{"formula": "O2I", "sg": "P21/c", "case": "neutral O vacancy (site 4 of 4), 24-atom cell", "xc": "HSE06+D3(BJ)", "calculated width of the largest electronic gap close to EF [eV]": 2.433, "calculated occupied-unoccupied gap [eV]": 2.433}
{"formula": "chalcopyrite cadmium germanium diphosphide", "sg": "I-42d", "case": "Ge-site Sn, 1 of 8 replaced", "xc": "EV93", "calculated width of the largest electronic gap close to EF [eV]": 1.247, "calculated occupied-unoccupied gap [eV]": 1.247, "measured": "undoped CdGeP2 (I-42d): band gap 1.8 eV (0 K)"}
{"formula": "Cd4MnSe4Te", "sg": "I-4", "case": "Te-site As, 1 of 4 replaced", "xc": "HSE06+SOC", "calculated width of the largest electronic gap close to EF [eV]": 1.029, "net spin magnetisation per cell [μ_B]": 18.99, "highest spin moment of any atom [μ_B]": 4.453, "maximum absolute m_orb over all atomic sites [μ_B]": 0.087}
{"formula": "InGa2Al3Sb6", "sg": "Cm", "case": "Ga-site Si (site 2 of 2), 1 of 6 replaced", "xc": "HSE06", "calculated width of the largest electronic gap close to EF [eV]": 0.809, "calculated occupied-unoccupied gap [eV]": 0.000}
{"formula": "Al5Sb3Se3", "sg": "Pmm2", "case": "Cd substituting for Al (next to 3 Sb and 1 Se), 1 in 20", "xc": "HSE06", "calculated width of the largest electronic gap close to EF [eV]": 1.136, "calculated occupied-unoccupied gap [eV]": 0.000}
{"formula": "La2Ti2SiO9", "sg": "C2/m", "case": "Ti-site In (site 1 of 2), 1 of 4 replaced", "xc": "GGA-PBEsol", "remark": "doubtful", "calculated width of the largest electronic gap close to EF [eV]": 3.288}
{"formula": "Na3AlAs2", "sg": "Ibam", "case": "neutral Al vacancy, 48-atom host supercell", "xc": "HSE06", "calculated width of the largest electronic gap close to EF [eV]": 0.461, "calculated occupied-unoccupied gap [eV]": 0.461, "net spin magnetisation per cell [μ_B]": 3, "highest spin moment of any atom [μ_B]": 0.347}
{"formula": "RuSi4P4", "sg": "P1", "case": "Si-site Sn (site 2 of 4), 1 of 16 replaced", "xc": "DSH+SOC", "calculated width of the largest electronic gap close to EF [eV]": 2.080, "calculated occupied-unoccupied gap [eV]": 2.080, "measured": "undoped RuSi4P4 (P1): optical gap 1.9 eV (at an unstated temperature, by diffuse reflectance)"}
{"formula": "Rb3FeO3", "sg": "C2/m", "case": "Ni substituting for Fe, 1 in 4", "xc": "r²SCAN", "calculated width of the largest electronic gap close to EF [eV]": 1.254, "calculated occupied-unoccupied gap [eV]": 1.254}
{"formula": "SnGeSi10", "sg": "Pmm2", "case": "Al substituting for Si (site 7 of 10), 1 in 20", "xc": "HSE06", "calculated width of the largest electronic gap close to EF [eV]": 0.405, "calculated occupied-unoccupied gap [eV]": 0.000}
{"formula": "beta-SeO2", "sg": "Pmc21", "case": "Fe substituting for Se (site 2 of 2), 1 in 8", "xc": "GW (G₀W₀@r²SCAN)", "calculated width of the largest electronic gap close to EF [eV]": 3.150, "calculated occupied-unoccupied gap [eV]": 3.150}
{"formula": "rhombohedral indium(II) selenide", "case": "Se-site Na (site 2 of 2), 1 of 14 replaced", "xc": "rVV10", "calculated width of the largest electronic gap close to EF [eV]": 0.502, "calculated occupied-unoccupied gap [eV]": 0.000, "measured": "undoped InSe (γ, R3m): band gap 1.25 eV (single crystal, 298 K, PL peak energy, exfoliated multilayer flake about 20 nm thick, photoluminescence)"}
{"formula": "Rb2Cd2SSe2", "sg": "C2/m", "case": "neutral S on the Se site, 28-atom host supercell", "xc": "r²SCAN+rVV10", "calculated width of the largest electronic gap close to EF [eV]": 1.687, "calculated occupied-unoccupied gap [eV]": 1.687}
{"formula": "K2NiF4-type Ba2ZrO4", "case": "Zr-site vanadium, 1 of 5 replaced", "xc": "GGA-PBEsol", "calculated width of the largest electronic gap close to EF [eV]": 1.692, "calculated occupied-unoccupied gap [eV]": 0.367}
{"formula": "Cs3HSe2O8 phase III", "xc": "DD-RSH-CAM", "calculated width of the largest electronic gap close to EF [eV]": 9.304, "calculated occupied-unoccupied gap [eV]": 9.304}
{"formula": "Cu2HgSnS4", "sg": "I-42m", "case": "Sn-site Al, 1 of 4 replaced", "xc": "HSE06", "calculated width of the largest electronic gap close to EF [eV]": 0.950, "calculated occupied-unoccupied gap [eV]": 0.000, "measured": "undoped Cu2HgSnS4 (I-42m): band gap 0.9 eV (powder, diffuse reflectance)"}